Computed values

Cu1 Ga1 O6 Sn2 (space group R3, No. 146) by LDA => density of states within about 0.4 eV of the Fermi level 0.656 states/eV per atom
α-CuAlBr$_{4}$(101) slab (space group P$\bar{4}$2c, No. 112), slab thickness = 5.0 Å by HSE12 => calculated smallest direct gap 5.005 eV [experimental value: bulk CuAlBr4 (P-42c): optical gap = 4.39 eV (powder, diffuse reflectance onset)]
Sr4 Te5 Y1(110) slab (space group I4/m, No. 87), slab thickness = 7.2 Å by r²SCAN => surface energy 0.53 J/m²
Mo3 S6 Se4 W2 (space group Cm, No. 8) by optB88-vdW (remark: doubtful: it includes the strain energy of another functional's geometry) => energy of formation -0.87 eV per atom